Computed values

When IrRbSe<sub>2</sub> (R-3m, no. 166) is calculated with BLYP, the calculated band gap is 0.85 eV.

We ran MACE-MPA-0 (machine-learned potential) on Mo<sub>7</sub>Nb (Im-3m, no. 229) and found that its longitudinal speed of sound in a polycrystal is 6.667 km/s, its transverse speed of sound in a polycrystal is 3.292 km/s and its elastic Debye temperature is 436.5 K.

When SnScAg<sub>2</sub> (P4/mmm, no. 123) is calculated with PBEsol, the elastic Debye temperature is 261.0 K.

When NiScAs (F-43m, no. 216) (at the lattice parameters of ScPdAs) is calculated with r²SCAN (remark: without LO-TO splitting), the highest zone-center phonon is 199 cm-1.

When PbHgAg<sub>2</sub>S<sub>2</sub>TeSe (P1, no. 1) is calculated with BLYP, the density of states within about 0.2 eV of the Fermi level is 0.224 states/eV per atom.

We ran GFN1-xTB (tight binding) on beta-W (ε<sub>biax</sub> = +2.4% in the (110) plane) (remark: without LO-TO splitting) and found that its highest zone-center phonon is 371 cm-1.

We ran HSE06 on AgYCaSrSe<sub>4</sub> (P2/m, no. 10) ((001) in-plane biaxial strain of +1.6%, no out-of-plane cell relaxation) and found that its calculated smallest direct gap is 2.321 eV.

We ran SevenNet-l3i5+D3(BJ) (machine-learned potential) on Sr<sub>2</sub>HFCl<sub>2</sub> (P-4m2, no. 115) and found that its shear modulus (Hill average) is 22.30 GPa, its Young's modulus (Hill average) is 57.46 GPa, its elastic constant C11 is 78.94 GPa, its elastic constant C12 is 27.58 GPa, its elastic constant C13 is 33.32 GPa and its elastic constant C33 is 62.26 GPa.

We ran HSE06 on WBaSe<sub>4</sub> (I4<sub>1</sub>/amd, no. 141) (ε<sub>biax</sub> = +2% in the (001) plane) and found that its calculated smallest direct gap is 1.800 eV.

We ran r²SCAN on BeCdZn4S2TeSe3 (P1) and found that its electron effective mass is 0.17 m_e.

When ordered Sn<sub>0.25</sub>Si<sub>0.75</sub> (P3m1, no. 156) (ε_[0001] = -1%, uniaxial) is calculated with r²SCAN, the calculated smallest direct gap is 0.311 eV.

When CuYOTe (P4/nmm, no. 129) is calculated with HSE06, the bulk modulus is 79 GPa.

When Co<sub>6</sub>Ti<sub>4</sub>MgLu (I4/mmm, no. 139) is calculated with PET-OMat-S (machine-learned potential), the bulk modulus is 131 GPa.

We ran r²SCAN+D3(BJ) on HfS<sub>3</sub> (P2<sub>1</sub>/m, no. 11) (ε_[010] = +4.5%, uniaxial) and found that its volume is 20.8 Å³/atom.

When Mg2Ga (P4/nmm) is calculated with vdW-DF3-opt2, the volume is 20.6 Å³/atom. Experiment gives Mg2Ga (P-62c) a volume of 20.15 Å³/atom (diffraction).

We ran SevenNet-l3i5 (machine-learned potential) on InLuY<sub>2</sub>O (P4/mmm, no. 123) and found that its shear modulus (Hill average) is 38.08 GPa, its Young's modulus (Hill average) is 101.7 GPa, its elastic constant C11 is 142.0 GPa, its elastic constant C12 is 68.23 GPa, its elastic constant C13 is 87.22 GPa and its elastic constant C33 is 166.7 GPa.

When tetragonal scheelite BiVO4 (I41/a) (+3% biaxial strain in the (110) plane, other dimensions held) is calculated with PBEsol, the static dielectric constant is 80.1. Experiment gives unstrained BiVO4 (C2/c) a static permittivity of 68 (ceramic, microwave frequency).

When Zn<sub>2</sub>AgAu<sub>2</sub>Ca (P-3m1, no. 164) is calculated with HSE06, the density of states within about 0.2 eV of the Fermi level is 0.301 states/eV per atom.

When Tl7Sn3 (C2/m) is calculated with HSE06, the density of states within about 0.2 eV of the Fermi level is 0.381 states/eV per atom.

When PtMg<sub>2</sub> (C2/c, no. 15) is calculated with PBEsol, the resistivity at 300 K is 9.4 μΩ cm.

We ran BLYP on Fe<sub>2</sub>V (I4/mmm, no. 139) (remark: doubtful) and found that its volume is 12.4 Å³/atom.

We ran HSE12s+SOC on Au3CuAg2 (C2/m) (+1.5% uniaxial strain along [010]) and found that its calculated band gap is 0.00 eV.

We ran LDA on ferroelectric orthorhombic HfO<sub>2</sub> and found that its volume is 10.7 Å³/atom. Experiment gives HfO2 (P21/c) a volume of 11.53 Å³/atom (diffraction).

We ran LDA on orthorhombic CuGeO<sub>3</sub> (ε_[010] = -1.5%, uniaxial) (remark: not the ground state) and found that its largest spin moment on one atom is 0.000 μB.

When Co<sub>4</sub>Fe<sub>3</sub>Ge (P4/mmm, no. 123) (at 8 GPa) is calculated with HSE06, the lowest optical phonon at the zone centre (negative if imaginary) is 177.2 cm⁻¹.

We ran HSE06 on CrRbS<sub>2</sub> (R3m, no. 160) (ε<sub>biax</sub> = -1% in the (10-10) plane) and found that its lattice constant c is 22.09 Å, its density is 3.926 g/cm³, its mean distance to the nearest neighbour is 2.634 Å, its shortest distance from S to its first shell of neighbours is 2.446 Å, its longest distance from S to its first shell of neighbours is 2.463 Å and its strain normal to the (10-10) plane is 0.575 %.

We ran HSE06+D3 on β-InSe (P6<sub>3</sub>/mmc, no. 194) and found that its calculated band gap is 1.28 eV. In experiments on InSe (P63/mmc), the band gap is 1.34 eV (as the energy of the lowest free exciton, at 17 K, by optical absorption, on a single crystal).

When LaOF (F-43m) is calculated with r²SCAN, the calculated smallest direct gap is 5.412 eV.

We ran SevenNet-l3i5 (machine-learned potential) on ZnCuAgBa (R3m, no. 160) (remark: without LO-TO splitting) and found that its highest zone-center phonon is 174 cm-1.

We ran PBEsol on Mg2PbS3 (P-3m1) and found that its elastic Debye temperature is 353.6 K.

When In<sub>4</sub>CuAu (P4/mmm, no. 123) is calculated with PET-MAD-S 1.6 (machine-learned potential), the elastic constant C44 is 24.52 GPa, the Poisson's ratio (Hill average) is 0.348, the longitudinal speed of sound in a polycrystal is 3.194 km/s, the transverse speed of sound in a polycrystal is 1.543 km/s and the elastic Debye temperature is 183.3 K.

When Mo<sub>5</sub>Ti<sub>3</sub> (Amm2, no. 38) is calculated with PBEsol, the volume is 15.4 Å³/atom.